How well do first-principles methods describe C8H6Br4 (P-1)?

### Volume
| source | value | notes |
|---|---|---|
| measured | 15.02 Å³/atom | 297 K, diffraction |
| r2SCAN+rVV10 | 14.22 Å³/atom | calculated |